Crystal, Space group, Case, Method, Remark, Result, experiment
Ag₄Y₂AlLa, "P4/mmm, No. 123", (1+1) SL, PBEsol, -, formation enthalpy -0.22 eV atom⁻¹, -
BaAuAs, P63/mmc, -, r2SCAN, -, formation enthalpy -1.10 eV atom⁻¹, -
MoNbTaZrS₈, "Pm, No. 6", (2+2) SL, r²SCAN+D3(BJ), -, formation enthalpy -1.26 eV atom⁻¹, -
PtAlMo₆, "Pm3̄, No. 200", (1+1) SL, LDA, -, calculated band-gap energy 0.00 eV, -
PdPtZr₃Hf₃, "R3, No. 146", (1+1) SL, r²SCAN+rVV10, doubtful: it includes the strain energy of another functional's geometry, formation enthalpy -0.44 eV atom⁻¹, -
Rh₂CaSrO₂, "Pmmm, No. 47", (2+2) SL, TM, -, calculated band-gap energy 0.00 eV, -
In₃AuPt, "P2/m, No. 10", (1+1) SL, r2SCAN, -, atomic volume 21.3 Å³/atom, -
VTe2, P-3m1, -, r²SCAN+D3(BJ), -, density of states N(E) averaged over approximately E_F ± 0.4 eV 0.703 states/eV per atom; spin polarization ratio near the Fermi energy 72.03 %; elastic tensor component C11 21.24 GPa; elastic tensor component C12 88.34 GPa; elastic tensor component C13 24.75 GPa; elastic tensor component C33 34.40 GPa, -
D019 WIr3, P63/mmc, -, HSE06, -, density of states N(E) averaged over approximately E_F ± 0.4 eV 0.446 states/eV per atom, -
AlNiRuCo, "P4/nmm, No. 129", (1+1) SL, PBEsol+DMFT, -, maximum long-time d-shell magnetic moment in the paramagnetic phase 0.542 Bohr magnetons; instantaneous d-shell moment (maximum over sites) 1.502 Bohr magnetons; QP mass enhancement 1.749, -
Ca2AgMg, P21/m, -, r²SCAN+D3(BJ), -, atomic volume 28.3 Å³/atom, -
Ag2BrI, -, sheet, PET-MAD-S 1.6+D3(BJ) (machine-learned potential), -, formation enthalpy -0.40 eV atom⁻¹, -
Ga₂CuNi₃TiHf, "P3m1, No. 156", (1+1) SL, PET-OMat-S (machine-learned potential), -, B_0 147 GPa, -
sudovikovite (platinum(IV) selenide), -, -, rev-vdW-DF2, -, B_0 59 GPa, -
VGa₂PO₈, "P4̄, No. 81", (2+2) SL, r2SCAN, -, atomic volume 16.6 Å³/atom, -
CuLiLa₂Sr₂S₂Te₄, "C2/m, No. 12", (2+2) SL, PET-OMat-S (machine-learned potential), -, formation enthalpy -1.51 eV atom⁻¹, -
Ru₂ZrGe₂, "I4/mmm, No. 139", -, PET-OMAD-S (machine-learned potential), -, formation enthalpy -0.47 eV atom⁻¹, -
LiMgIr4Sn4, Pmm2, 1 + 1 superlattice, PBEsol, -, atomic volume 18.3 Å³/atom, -
CuAg, "R3̄m, No. 166", -, EAM (force field), -, elastic tensor component C44 31.66 GPa; Γ-point frequency of the computational cell's topmost phonon branch 210.3 cm^-1; Poisson's ratio (Hill) 0.364; longitudinal wave velocity of the polycrystalline aggregate 4.101 km/s; S-wave velocity of the polycrystalline material 1.898 km/s; θ_D^el 258.4 K, -
Al₂CuTi₂, "I4mm, No. 107", -, MACE-MPA-0 (machine-learned potential), -, elastic tensor component C44 111.2 GPa; Γ-point frequency of the computational cell's topmost phonon branch 291.3 cm^-1; Poisson's ratio (Hill) 0.275; longitudinal wave velocity of the polycrystalline aggregate 6.911 km/s; S-wave velocity of the polycrystalline material 3.849 km/s; θ_D^el 516.0 K, -
orthorhombic PtSi, Pnma, -, HSEsol, -, atomic volume 14.6 Å³/atom, volume 14.79 Å³/atom (diffraction)
TaCdZnN₃, "Cm, No. 8", (1+1) SL, r2SCAN, -, electron effective mass m* 0.59 m_0, -
Na₂K₂PoTe, "P4/nmm, No. 129", (2+2) SL, HSE06, -, calculated band-gap energy 2.17 eV, -
TiSiO4, I41/amd, -, HSE06, -, calculated band-gap energy 4.44 eV, -